Calculated properties

HSE06 run on Pd4Ge (Cmmm), (100) surface, 4.0 Å film (remark: doubtful: it includes the strain energy of another functional's geometry) finished: surface formation energy = 1.2 J m⁻²
LDA run on Hf₃PtS₈, neutral Va_S (site 2 of 4) in a sheet, 36-atom cell finished: E_vac − E_VBM = 5.9 eV
PBEsol run on Sc4ZrRh (C2/m), (110) surface, 9.4 Å film finished: surface formation energy = 1.6 J m⁻²
LDA run on palmierite-type strontium orthovanadate, Rb_Sr (6-fold site), 1 in 12 (remark: doubtful: the moment doesn't fit the electron count, so bands are partly filled on this k-mesh) finished: cell spin magnetic moment = 0.766 μB, highest spin moment of any atom = 0.044 μB
vdW-DF2 run on beta-indium monoselenide, Cd_Se, 1 in 16 (remark: doubtful) finished: theoretical maximum gap around the Fermi energy = 0.279 eV; vs observed: undoped InSe (P63/mmc): band gap 1.34 eV (single crystal, 17 K, optical absorption edge)
MACE-MPA-0 (machine-learned potential) run on tetragonal ErV₂Ga₄ (I4/mmm), (100)-oriented surface, 9.8 Å film finished: surface formation energy = 1.4 J m⁻²
HSE06 run on tetragonal Ta₆CrRu (I4/mmm) (remark: doubtful: it includes the strain energy of another functional's geometry) finished: heat of formation = -0.1 eV/atom
PBEsol run on tetragonal MoCr₄ (I4/m), (100)-oriented surface, 16.1 Å film finished: surface formation energy = 3.5 J m⁻²
PBEsol run on tetragonal NbCrN (P4/nmm), (110)-oriented surface, 6.4 Å film finished: work function Φ = 3.8 eV
r²SCAN+D3(BJ)-ATM run on 2H β-CuCNS, Bi_S, 1 in 8 (remark: doubtful) finished: cell spin magnetic moment = 0.113 μB, highest spin moment of any atom = 0.013 μB
PBEsol run on NbPd, (101) film, about 9 Å thick ({111} on the underlying cubic axes), with Ta for the outermost Nb finished: nearest-neighbor distance averaged over all atoms = 2.741 Å, distance between the outermost atomic planes = 6.866 Å, nearest-neighbor distance between a substituted site and the rest of the film = 2.723 Å
MS1 run on Hf2TiNi (P4/mmm) finished: N(E) within ~0.4 eV of E_F = 1.051 states/eV per atom
r2SCAN run on tetragonal SrNi₄Cu₈ (I4/mmm) finished: heat of formation = 0.0 eV/atom
HSE03 run on monoclinic Pb₂HgO₂Cl₂ (C2/m), (110)-oriented surface, 3.7 Å film finished: CBM depth below vacuum = 2.2 eV
HSE06 run on V₄Rh₅, (100)-oriented film, about 8 Å thick ({110} on the underlying cubic axes), with Ir for the outermost Rh finished: theoretical E_g = 0.0 eV
PBEsol run on trigonal InGa₃As₄ (P3m1), neutral Va_In, 32-atom cell, from the pure elements (remark: doubtful) finished: formation enthalpy = 2.3 eV
HISS run on Pt2NiAg (R-3m), (11-20) surface, 8.2 Å film finished: net magnetization = 0.5 μB per atom
GAM run on Ag3CuAl2 (P4mm), (110) surface, 8.6 Å film finished: N(E) within ~0.2 eV of E_F = 0.319 states/eV per atom
r2SCAN run on hexagonal Ta₂PdAl₃ (P6₃/mmc), (10-10)-oriented surface, 13.4 Å film finished: nearest-neighbor distance averaged over all atoms = 2.607 Å, film thickness measured between the outermost atomic centers = 12.29 Å, shortest nearest-neighbor distance = 2.402 Å
HSE06+D3(BJ) run on monoclinic Nb₂RhS₆ (C2/m), two-dimensional structure, 2 layers finished: N(E) within ~0.2 eV of E_F = 0.160 states/eV per atom
LDA run on tetragonal Mg₂Y₂AgAu₃ (I4mm) (remark: doubtful: it includes the strain energy of another functional's geometry) finished: ΔH_mix relative to MgYAu₂ (P4/mmm) and MgYAg₂ (P4/mmm) = -7.098 meV atom⁻¹
r²SCAN+rVV10 run on MAX-phase Ta₂GaC, Pb_Ta, 1 in 16 finished: substitution energy = 5.3 eV
HSE06 run on BaPdAg2In4 (R-3m), Cu substituting for Pd, 1 in 4 finished: N(E) within ~0.4 eV of E_F = 0.346 states/eV per atom
r²SCAN+SOC run on Mg4Pt2PdAu (R-3m), (10-10) surface, 3.9 Å film (remark: doubtful) finished: N(E) within ~0.2 eV of E_F = 0.342 states/eV per atom
HSE12s run on orthorhombic AuCu₂Zn (Pmm2), (110)-oriented surface, 8.7 Å film finished: theoretical E_g = 0.0 eV
vdW-DF-cx run on Na2IrO4 (C2/m), (001) surface, 10.4 Å film finished: net magnetization = 0.1 μB per atom
LDA run on orthorhombic MgZrRh (Pnma), (001)-oriented surface, 16.3 Å film (remark: doubtful: it includes the strain energy of another functional's geometry) finished: surface formation energy = 2.0 J m⁻²
MACE-MPA-0 (machine-learned potential) run on tetragonal indium(III) sulfide finished: heat of formation = -0.6 eV/atom; vs observed: formation enthalpy -85 kcal/mol, or -0.737 eV/atom (298 K)
r²SCAN+rVV10 run on cubic RbKMnF₆ (F-43m) (remark: doubtful: it includes the strain energy of another functional's geometry) finished: heat of formation = -3.0 eV/atom
PBEsol run on rhombohedral SnSTe (R3m), Hf_Sn (3-fold site), 1 in 8 finished: N(E) within ~0.4 eV of E_F = 0.409 states/eV per atom
HISS+SOC run on cubic ScPdAuZn (F-43m), (110)-oriented surface, 11.3 Å film finished: work function Φ = 4.0 eV
HISS run on orthorhombic Fe₅Al₆ (Immm), (001)-oriented surface, 5.9 Å film (remark: doubtful) finished: work function Φ = 4.3 eV